Comparing methods with experiment: formation energy

Co2FeSi (Fm-3m): calculated: PBE0 -0.498 eV/atom; DFT-LDA -0.386 eV/atom; r2SCAN meta-GGA -0.416 eV/atom; B3LYP -0.322 eV/atom; HSE06 hybrid DFT -0.55 eV/atom; DFT (PBE) -0.359 eV/atom; OFR2 -0.375 eV/atom; BEEF-vdW -0.355 eV/atom | measured: -154 kJ/mol, or -0.398 eV/atom (formation enthalpy, powder, 298 K, high-temperature direct synthesis calorimetry)
magnetite (Fe3O4) (Fd-3m): calculated: BEEF-vdW -1.319 eV/atom; r2SCAN meta-GGA -1.639 eV/atom; DFT (PBEsol) -1.316 eV/atom; DFT (PBE) -1.28 eV/atom; HSE06 hybrid DFT -1.729 eV/atom; r2SCAN0 -2.011 eV/atom; r2SCAN+U -1.65 eV/atom; PBE0 -1.737 eV/atom | measured: -1118.4 kJ/mol, or -1.6559 eV/atom (formation enthalpy, magnetite, 298.15 K)
C9H6CrO3 (P21/m): calculated: r2SCAN+rVV10 -0.285 eV/atom | measured: -441.4 kJ/mol, or -0.2408 eV/atom (formation enthalpy)
L21 Co2TiGe: calculated: r2SCAN meta-GGA -0.504 eV/atom | measured: -237 kJ/mol, or -0.615 eV per atom (formation enthalpy, give or take 0.039, at 298 K, by direct synthesis calorimetry); -237.2 kJ/mol, or -0.6146 eV/atom (formation enthalpy, powder, 298 K, high-temperature direct synthesis calorimetry)
marcasite FeS2 (Pnnm): calculated: SevenNet-0 (machine-learned potential) -0.533 eV/atom; r2SCAN meta-GGA -0.518 eV/atom; DFT (PBE) -0.527 eV/atom; SevenNet-l3i5 (machine-learned potential) -0.539 eV/atom; DFT (PBEsol) -0.718 eV/atom; HSE06 hybrid DFT -0.439 eV/atom; PET-OMat-S (machine-learned potential) -0.522 eV/atom; MACE-MPA-0 (machine-learned potential) -0.525 eV/atom | measured: -169.5 kJ/mol, or -0.5856 eV/atom (formation enthalpy, marcasite, 298 K); -169.4 kJ/mol, or -0.5852 eV/atom (formation enthalpy, marcasite, 298 K); -169.45 kJ/mol, or -0.58541 eV/atom (formation enthalpy, marcasite, 298.15 K)
RbI3 (Pnma): calculated: PET-OMat-S (machine-learned potential) -0.943 eV/atom; DFT (PBEsol) -1.025 eV/atom; HSE06 hybrid DFT -0.954 eV/atom; r2SCAN meta-GGA -1.09 eV/atom; r2SCAN+rVV10 -0.905 eV/atom | measured: -345 kJ/mol, or -0.894 eV/atom (formation enthalpy, orthorhombic); -82.8 kcal/mol, or -0.898 eV/atom (formation enthalpy, 298 K); -346.4 kJ/mol, or -0.8976 eV/atom (formation enthalpy, 298.15 K, National Bureau of Standards evaluation of solid-state cell and decomposition-pressure data)
As4O6 (Fd-3m): calculated: HSE06 hybrid DFT -1.207 eV/atom | measured: -657.06 kJ/mol for As2O3, or -1.362 eV/atom (formation enthalpy, arsenolite, 298 K, electrochemical potential and calorimetry); -1313.9 kJ/mol, or -1.3618 eV/atom (formation enthalpy, octahedral, 298 K)
NH4MgPO4·6H2O (Pmn21): calculated: r2SCAN+rVV10 -1.333 eV/atom | measured: -3681.9 kJ/mol for MgNH4PO4(H2O)6, or -1.3159 eV/atom (formation enthalpy, struvite, 298 K); -881 kcal/mol for Mg(NH4)PO4(H2O)6, or -1.317 eV/atom (formation enthalpy); -880 kcal/mol for MgNH4PO4(H2O)6, or -1.316 eV/atom (formation enthalpy, 298 K); -3680.1 kJ/mol for MgNH4PO4(H2O)6, or -1.3152 eV/atom (formation enthalpy, 298 K)